Calculated properties

Crystal & Space group & Case & Theory & Remark & Result & measured \\
\hline
ordered K$_{0.25}$Rb$_{0.75}$LiTe & #107 & under biaxial strain of -1% in the (001) plane & DFT-LDA & - & calculated energy gap 2.37 eV & - \\
Au2GaSe3 & Cc & - & MACE-MPA-0 (machine-learned potential) & - & enthalpy of formation -0.21 eV atom⁻¹ & - \\
ZrAgScSe$_{4}$ & #74 & - & PET-OMat-S (machine-learned potential) & - & enthalpy of formation -1.21 eV atom⁻¹ & - \\
InAl4As4Sb & R3m & +1% biaxial strain in the (0001) plane & WC & - & calculated minimum direct band gap 0.535 eV & - \\
Ni$_{4}$YB & #191 & external pressure of 10 GPa & DFT-LDA & - & calculated energy gap 0.00 eV & Ni4YB (P6/mmm) at ambient pressure: band gap = 0 eV (a metal, no gap) \\
Ga$_{3}$IrZr$_{2}$ & #166 & - & PET-OMat-S (machine-learned potential) & - & enthalpy of formation -0.63 eV atom⁻¹ & - \\
AgSe & I4/m & - & PET-OMAD-S (machine-learned potential) & - & atomic volume 23.5 A^3/atom & - \\
ordered Mg$_{0.25}$Cd$_{0.25}$Zn$_{0.5}$Te$_{0.25}$Se$_{0.75}$ & #6 & - & GLLB-SC & - & calculated energy gap 0.95 eV & - \\
PbGe13Si2 & P3m1 & - & r2SCAN meta-GGA & - & density 5.345 g cm⁻³; mean nearest-neighbour distance 2.453 Å; a 4.030 Å; unit-cell edge length c 26.68 Å; avg. NN distance at the Pb site (4 neighbors) 2.649 Å & - \\
CdV$_{3}$N$_{2}$ & #194 & - & SevenNet-0 (machine-learned potential) & - & modulus of rigidity (Hill average) 16.33 GPa; modulus of elasticity (Hill average) 47.05 GPa; C11 167.4 GPa; C12 139.1 GPa; C13 106.3 GPa; C33 156.6 GPa & - \\
AgTi$_{2}$ & #63 & - & HSE06 hybrid DFT & - & net magnetization 0.68 μB/atom & - \\
TaSr$_{6}$Se$_{8}$ & #225 & - & DFT-LDA & - & density of states within about 0.4 eV of the Fermi energy 0.438 states/eV per atom & - \\
GeSc$_{4}$STe$_{6}$ & #164 & - & r²SCAN+rVV10 & - & atomic volume 27.9 A^3/atom & - \\
Ti6CO2 & P-31m & - & r2SCAN meta-GGA & - & C33 342.2 GPa; C44 60.03 GPa; ν$_{H}$ 0.319; longitudinal wave speed c$_{L}$ in a polycrystal 7.846 km/s; speed of sound (shear waves, polycrystal) 4.049 km/s; Debye temperature (elastic) 583.6 K & - \\
Co$_{2}$Lu$_{2}$Y$_{2}$Mg$_{3}$ & #12 & C2/m-type order, 42% pairs of dissimilar atoms & HSE06 hybrid DFT & doubtful: it includes the strain energy of another functional's geometry & enthalpy of formation -0.03 eV atom⁻¹ & - \\
RhCs$_{2}$Br$_{5}$ & #123 & - & r2SCAN meta-GGA & - & atomic volume 37.8 A^3/atom & - \\